{"compound": "Sr4Mg3Zn2", "space_group": "C2/m", "system": "(110) surface, 8.5 Å film", "method": "r2SCAN meta-GGA", "DOS within ~0.2 eV of E_F [states/eV per atom]": 0.920}
{"compound": "Sc6CuTe2", "space_group": "P-62m", "method": "MACE-MPA-0 (machine-learned potential)", "bulk elastic modulus [GPa]": 67}
{"compound": "D019 Ni3Sn", "method": "DFT-LDA", "DOS within ~0.4 eV of E_F [states/eV per atom]": 0.826}
{"compound": "In2Al5GaTe2Se2S4", "space_group": "Cm", "method": "DFT-LDA", "remark": "doubtful: the gap is so narrow that the bands may be inverted", "m_e* [m₀]": 0.45}
{"compound": "GeTe2", "space_group": "I-42d", "system": "(110) surface, 12.4 Å film", "method": "SCAN", "conduction band minimum below the vacuum level [eV]": 4.88}
{"compound": "Pd2B", "space_group": "Pnnm", "system": "(010) surface, 10.2 Å film", "method": "HSE06 hybrid DFT", "vacuum work function [eV]": 4.51}
{"compound": "In3Te", "space_group": "Pnma", "method": "r2SCAN meta-GGA", "DOS within ~0.4 eV of E_F [states/eV per atom]": 0.344}
{"compound": "wurtzite zinc sulfide", "space_group": "P63mc", "system": "Te_S, 12.5% Te doping", "experimental value": "undoped ZnS (2H, P63mc): band gap 3.91 eV (2 K, gap at Gamma)", "method": "HSE06 hybrid DFT", "calculated largest eigenvalue gap in the neighborhood of the Fermi level [eV]": 2.606, "calculated HOMO-LUMO energy gap ΔE_HL [eV]": 2.606}
{"compound": "Ca6NiAs2", "space_group": "P-62m", "system": "(10-10) surface, 6.8 Å film", "method": "HISS", "DOS within ~0.2 eV of E_F [states/eV per atom]": 0.491}
{"compound": "Ta4N5", "space_group": "I4/m", "system": "Sb_Ta, 6.25% Sb doping", "method": "HSE06 hybrid DFT", "remark": "doubtful: the cell isn't fully relaxed", "DOS within ~0.4 eV of E_F [states/eV per atom]": 0.141}
{"compound": "AuAg5In2", "space_group": "Pbam", "method": "HISS", "DOS within ~0.4 eV of E_F [states/eV per atom]": 0.237}
{"compound": "FeCo5Ga6(0 0 1) surface", "space_group": "Immm", "system": "18.1 Å thick film", "method": "HSE06 hybrid DFT", "vacuum work function [eV]": 4.69}
{"compound": "Ba2CuO2F", "space_group": "R-3m", "system": "neutral v_Ba, supercell size: 42 atoms", "method": "DFT (PBEsol)", "calculated largest eigenvalue gap in the neighborhood of the Fermi level [eV]": 2.451, "calculated HOMO-LUMO energy gap ΔE_HL [eV]": 0.000}
{"compound": "Mo4ReS8Se2", "space_group": "Cm", "method": "HSE06+D3(BJ)", "DOS within ~0.4 eV of E_F [states/eV per atom]": 0.325}
{"compound": "In2SiS3", "space_group": "P-1", "system": "sheet, 1 layer", "method": "DFT-LDA", "IP [eV]": 5.15}
{"compound": "bismuth dioxide (BiO2)", "space_group": "C2/c", "system": "(0 0 1) surface plane, 9.3 Å thick film", "method": "vdW-DF2", "remark": "doubtful: it includes the strain energy of another functional's geometry", "surface energy [J m-2]": 1.01}
{"compound": "Rb2PdH4", "space_group": "P42/mnm", "experimental value": "volume 20.60 Å³/atom (diffraction)", "method": "PET-OMAD-S (machine-learned potential)", "mean atomic volume [Å³/atom]": 20.4}
{"compound": "In2TeS", "space_group": "Pmn21", "method": "r2SCAN meta-GGA", "remark": "doubtful: it relaxed to a cell whose proportions differ from the given one's by over 8%", "G_Hill [GPa]": 14.53, "Hill Young's modulus E_H [GPa]": 35.20, "Voigt-Reuss-Hill Poisson ratio ν_VRH": 0.211, "longitudinal sound speed in the polycrystalline material [km s⁻¹]": 2.720, "polycrystalline transverse sound velocity [km s⁻¹]": 1.645}
{"compound": "Ti2Co2Cu(1 0 0) surface", "space_group": "P4/mbm", "system": "6.7 Å thick film", "method": "DFT (PBEsol)", "calculated E_gap [eV]": 0.00}
{"compound": "SiO2", "space_group": "C2/m", "system": "Li substituting for Si (site 1 of 2), 1 in 12", "method": "DFT (PBEsol)", "remark": "doubtful: it relaxed to a cell whose proportions differ from the given one's by over 8%", "net spin magnetic moment per cell [Bohr magnetons]": 1, "maximum atom-resolved spin moment [Bohr magnetons]": 0.328}
{"compound": "CaCoF4", "space_group": "I41/a", "system": "(101) surface, 9.4 Å film", "method": "r2SCAN meta-GGA", "calculated E_gap [eV]": 2.19}
{"compound": "Y8As3PS3", "space_group": "R-3m", "method": "r2SCAN+SOC", "DOS within ~0.4 eV of E_F [states/eV per atom]": 0.353}
{"compound": "CoNi3Cu2Al6", "space_group": "P4mm", "system": "Au_Ni (site 2 of 3), 16.7% Au doping", "method": "r2SCAN+rVV10", "DOS within ~0.4 eV of E_F [states/eV per atom]": 0.298, "spin polarization near the Fermi level [%]": 1.56, "net spin magnetic moment per cell [Bohr magnetons]": 1.361, "maximum atom-resolved spin moment [Bohr magnetons]": 0.757}
{"compound": "La2PtSe", "space_group": "P63/mmc", "system": "neutral Pt_Se, 32-atom cell, chemical potentials of the pure elements", "method": "rev-vdW-DF2", "remark": "doubtful: it includes the strain energy of another functional's geometry", "defect formation enthalpy ΔH_f [eV]": 2.12}
{"compound": "RhPoBr", "space_group": "C2/m", "method": "BEEF-vdW", "m_e* [m₀]": 0.39}
{"compound": "ZnHfN2(11-20) surface", "space_group": "P3m1", "system": "8.1 Å thick film", "method": "HSE06 hybrid DFT", "surface energy [J m-2]": 1.68}
{"compound": "AlBN2", "space_group": "P-4m2", "system": "(100) surface, 9.8 Å film", "method": "HSE12s", "IP [eV]": 6.47}
{"compound": "Y3ZnAl2", "space_group": "P4/mmm", "method": "HSE06 hybrid DFT", "DOS within ~0.4 eV of E_F [states/eV per atom]": 0.398}
{"compound": "TaMoN", "space_group": "P4/nmm", "system": "Pb_Ta, substituted fraction x = 1/8", "method": "r2SCAN meta-GGA", "DOS within ~0.4 eV of E_F [states/eV per atom]": 0.308}
{"compound": "Fe2CoAl", "space_group": "F-43m", "system": "(110) surface, 9.9 Å film", "method": "optB88-vdW", "vacuum work function [eV]": 4.68}
{"compound": "La3Au2Si4(0 1 0) surface", "space_group": "C2/m", "system": "8.5 Å thick film", "method": "r2SCAN meta-GGA", "mean nearest-neighbour distance [angstrom]": 2.628, "extent of the slab's atomic coordinates along the surface normal [angstrom]": 6.367, "shortest interatomic distance [angstrom]": 2.333}
{"compound": "Ca2AgAl7", "space_group": "P4mm", "system": "neutral v_Al (site 3 of 5), 40-atom cell, chemical potentials of the pure elements", "method": "DFT (PBEsol)", "defect formation enthalpy ΔH_f [eV]": 0.92}